PBEsol predicts that the (001) surface of AlPO4 (P2_1) (film 4.5 angstroms in thickness) has a theoretical energy gap of 5.66 eV. In the lab, bulk AlPO4 (phase not stated) shows an optical gap of 8.1 eV.
rVV10 gives PbGeF4 (P2_1) a theoretical energy gap of 3.71 eV.
HSEsol predicts that the (010) surface of Al3As2Sb (Imm2) (film 18.6 angstroms in thickness) has a theoretical energy gap of 1.09 eV.
PBE+D3(BJ) gives an isolated sheet of CdI2-type HfS2 (1L nanosheet) a theoretical energy gap of 1.21 eV. As measured, bulk HfS2 (1T octahedral layered, P-3m1) has a band gap of 1.96 eV.